Computed values

We ran PBE0@PBE on hexagonal dilithium peroxide [P6<sub>3</sub>/mmc] (+0.75% isotropic strain within the (0001) plane) and found that its calculated lowest direct band-gap energy E<sub>dir</sub> is 5.248 eV. Experimentally, unstrained LiO (P63/mmc) has an optical gap of 3.0 eV (powder, 295 K, UV/Vis diffuse reflectance).

We ran PBE0@PBE on niobium(III) nitride [I4<sub>1</sub>md] (-2.25% biaxial strain parallel to (001), zero out-of-plane strain) and found that its calculated lowest direct band-gap energy E<sub>dir</sub> is 1.963 eV.